Within r2SCAN+SOC, ordered BaCa4Zn0.5Cd0.5 (I4/mmm, No. 139) is found to have a density of states within about 0.4 eV of the Fermi level of 1.071 states/eV per atom.
Within TM, RbSnSb (P3m1, No. 156) is found to have a formation energy of -0.4 eV per atom.
Within PET-OMat-S (machine-learned potential), MnOsAl (P4/nmm, No. 129) (+1% [100] uniaxial strain) is found to have an energy relative to the unstrained cell of 0.978 meV/atom and a uniaxial stress, positive in tension of 2.389 GPa.
Within GGA-PBEsol, CaMgAu2Sn (I-4m2, No. 119) (in the SrMgAu2Sn lattice) is found to have a density of states within about 0.2 eV of the Fermi level of 0.527 states/eV per atom.
Within PET-OMat-S (machine-learned potential), tungsten trioxide (WO3) (Pbcm, No. 57) (+0.75% [100] uniaxial strain) (remark: doubtful) is found to have an energy relative to the unstrained cell of 0.828 meV/atom and a uniaxial stress, positive in tension of 1.466 GPa.
LuOs2Si2 (I4/mmm, No. 139) was studied in GGA-PBEsol, where its elastic Debye temperature equals 341.6 K.
Within GGA-PBEsol, ordered Al0.75Ga0.25O (P1, No. 1) (-1.2% [001] uniaxial strain) (remark: without LO-TO splitting) is found to have a highest zone-center phonon of 740 cm⁻¹.
Within PET-OMat-S+D3(BJ) (machine-learned potential), Sn2PtS4Se2 (C2/m, No. 12) (under biaxial strain of -1% in the (100) plane) is found to have an energy relative to the unstrained cell of 0.957 meV/atom and a mean in-plane stress, positive in tension of -0.705 GPa.
RuIr3 (Pm-3m, No. 221) was studied in vdW-DF3-opt2, where its formation energy equals 0.0 eV per atom.
Within GGA-PBEsol, ordered Sc0.625Ga0.375N (R-3m, No. 166) is found to have an elastic Debye temperature of 698.9 K.
CoPd3 (P4/mmm) was studied in GGA-PBEsol, where its magnetic moment equals 0.7 μB per atom. Experimentally, CoPd3 (alloy, Fm-3m) has a saturation moment per atom of 0.85 μB (magnetic induction).
SiSbSe3 (R-3, No. 148) was studied in r²SCAN, where its hole mass (harmonic mean over directions) equals 0.579 m_e.
Within r²SCAN, Ag3Tl2BiO6 (C2/m, No. 12) (under biaxial strain of +1.6% in the (100) plane, other dimensions fixed) (remark: without LO-TO splitting) is found to have a highest zone-center phonon of 506 cm⁻¹.
Within GGA-PBEsol, Ba3As3P3N8O6 (P1) (remark: doubtful: the cell isn't fully relaxed) is found to have a bulk modulus of 79 GPa.
Within WC, K3SH (Pm-3m) is found to have a hole mass (harmonic mean over directions) of 1.220 m_e.
ordered YOI0.75Br0.25 (Cm, No. 8) was studied in r2SCAN+D3(BJ), where its hole mass (harmonic mean over directions) equals 0.647 m_e, its highest zone-centre vibration of the computed cell equals 511.1 cm⁻¹ and its energy of mixing from YOBr and YOI in the R-3m structure equals 0.469 meV/atom.
cubic BaFeO3 (Pm-3m) was studied in r²SCAN, where its volume equals 12 Å³ per atom. As measured, BaFeO3 (R3m) has a volume of 13.08 Å³/atom (293 K, diffraction).
SrMgSb (I4/mmm) (at 4 GPa) was studied in SOGGA, where its volume equals 26 Å³ per atom.
YPb2 (P2_1/m, No. 11) was studied in MACE-MPA-0 (machine-learned potential), where its highest zone-centre vibration of the computed cell equals 133.9 cm⁻¹.
Within r²SCAN, TiGeO4 (Pmn2_1, No. 31) (remark: without LO-TO splitting) is found to have a highest zone-center phonon of 836 cm⁻¹.
Within HSE, lanthanum arsenate (LaAsO4) (I4_1/amd, No. 141) (in the InAsO4 lattice) is found to have a theoretical smallest direct gap of 7.306 eV.
Within GGA-PBEsol, ordered Mg0.75Zn0.25O (P3m1, No. 156) is found to have a volume of 12 Å³ per atom.
PtAg3 (C2/m, No. 12) was studied in N12 (remark: without LO-TO splitting), where its highest zone-center phonon equals 183 cm⁻¹.
InGa5Al2P8 (R3m) was studied in PET-OMAD-S (machine-learned potential), where its formation energy equals -0.4 eV per atom.